Computed values

Cd1 Cu3 O12 Ti4 (Im3̄); r²SCAN+D3 (remark: in its own antiferromagnetic order); net magnetic moment μ 0.00 Bohr magnetons per atom
alpha-Al₂O₃ (R3̄c); r2SCAN (remark: on the structure from r²SCAN, of the electrons alone, at long wavelengths); n_max − n_min 0.00876 [lab value: size of the birefringence = 0.008 (sapphire, single crystal, at 1053 nm)]
CeTe3 (Cmcm); PBE; formation energy per atom -0.98 eV atom⁻¹
FeSi-type MnSi; HSE06 (remark: in its own antiferromagnetic order); net magnetic moment μ 0.00 Bohr magnetons per atom [lab value: saturation moment per atom = 0.2 μB (B20, spontaneous moment per Mn; helimagnetic in zero field)]
Ca1 Cu1 O7 P2 (P2₁/c); r²SCAN+D3; cell parameter a 5.205 Å; b 8.001 Å; c-axis lattice parameter 13.184 Å; lattice parameter β 112.02 deg
Fe1 Nb1 Sb1 (F4̄3m); B3LYP; bulk modulus B 169 GPa
Bi1 Gd1 Pd1 (F4̄3m); optB88-vdW; cell parameter a 6.767 Å [lab value: a = 6.68 Å (single crystal, XRD on crystal facets)]
GdScO3 (Pnma); RPBE; theoretical bandgap energy 3.25 eV